CdFeF5 (cadmium iron fluoride) [#14] | PBE+U | net magnetization 0.00 μB/atom
cadmium selenide [#194] | LAK | energy difference ΔE with respect to the zincblende phase 197.9 meV/atom
Ba2TiVO6 (barium titanium vanadium oxide) [#15] | PBE+U | net magnetization 0.00 μB/atom
Fe2Co4ZnSi (iron cobalt zinc silicide) [#166] | r²SCAN | maximum spin magnetic moment on a single atom 2.880 Bohr magnetons
CaAl2SnO6 (calcium aluminum tin oxide) [#148], at 3 GPa | PBE0@PBE | computed minimum direct band gap 6.835 eV
TlAlH4 (thallium aluminum hydride) [#123] | GGA-PBE | lowest zone-centre optic mode frequency (negative when imaginary) -69.76 cm-1
Sr2YNbO6 [P4/mmm] | SevenNet-l3i5 (machine-learned potential) | formation energy per atom -2.88 eV/atom
Hg2SeTe [#115], uniaxial [001] strain of -1.5% | revTPSS | strain-induced change in total energy 0.411 meV/atom | uniaxial stress (tension positive) -0.256 GPa
Ti3In2Ga3 intermetallic [#187] | GGA-PBE | computed energy gap 0.00 eV
GaAlAsSb [R3m] | r²SCAN (remark: doubtful: it includes the strain energy of another functional's geometry) | formation energy per atom -0.38 eV/atom
vacancy-ordered double perovskite K2PtBr6 [Fm-3m], at 2 GPa | HSE06 | computed minimum direct band gap 1.903 eV
LiPt intermetallic [#198] | r²SCAN | density 12.66 g/cm³ | average nearest-neighbour interatomic distance 2.410 angstrom | lattice parameter a 4.732 angstrom | mean distance between the lithium site and the 7 closest atoms 2.538 angstrom
Pb2SrF6 (lead strontium fluoride) [#139] | SevenNet-0 (machine-learned potential) | lowest zone-centre optic mode frequency (negative when imaginary) -99.46 cm-1
gamma′-NbCo3 | GGA-PBEsol | density 9.735 g/cm³ | average nearest-neighbour interatomic distance 2.534 angstrom | lattice parameter a 3.583 angstrom | mean distance between the niobium site and the 12 closest atoms 2.534 angstrom
Ir5CoAl6 intermetallic [#65], uniaxial [100] strain of -1% | PET-OMat-S (machine-learned potential) | V/N 13.3 Å³/atom
molybdenum phosphide [#194], +3% isotropic strain within the (0001) plane | GGA-PBEsol (remark: without LO-TO splitting) | maximum zone-center phonon frequency (no LO-TO splitting) 442 cm-1; vs experiment: unstrained MoP (P-6m2): highest zone-centre phonon 409 cm⁻¹ (single crystal, Raman at room temperature)
InAl4PN6 [#156], cell parameters taken from InAl4BN6 | LDA | average nearest-neighbour interatomic distance 1.826 angstrom | average distance from the P site to the atoms in its nearest-neighbour shell 1.689 angstrom
V6CoCu intermetallic [#187] | MACE-MPA-0 (machine-learned potential) | V/N 12.9 Å³/atom
bromine trifluoride [#36] | r2SCAN+D3(BJ) | density 3.773 g/cm³ | maximum first-shell Br–neighbour separation r_max 1.799 angstrom
TaWMo2Te8 (tantalum tungsten molybdenum telluride) [#156] | rev-vdW-DF2 | density 8.473 g/cm³ | average nearest-neighbour interatomic distance 2.751 angstrom | lattice parameter a 3.569 angstrom | mean distance between the tellurium site and the 3 closest atoms 2.751 angstrom
Sn2STe, sheet | GGA-PBE | lattice parameter a 4.393 angstrom | average nearest-neighbour interatomic distance 2.739 angstrom | z_max − z_min of the atomic positions 2.912 angstrom | smallest first-neighbour distance of tin 2.566 angstrom | maximum first-shell Sn–neighbour separation r_max 3.107 angstrom
Li2ClBr [P3m1], +1% biaxial strain in the (0001) plane | GGA-PBEsol | low-frequency dielectric constant 4.9
RbLaMn4As4 (rubidium lanthanum manganese arsenide) [#12], strained +4.5% in shear between [010] and [001] | GGA-PBE (remark: doubtful) | electronic DOS in a window of about ±0.2 eV centered on the Fermi energy 0.229 states/eV per atom
GeSi3C4 [#25], -1% isotropic strain within the (001) plane | r2SCAN+rVV10 | electronic DOS in a window of about ±0.2 eV centered on the Fermi energy 0.176 states/eV per atom | strain-induced change in total energy 2.768 meV/atom | mean in-plane normal stress in the tension-positive convention -3.676 GPa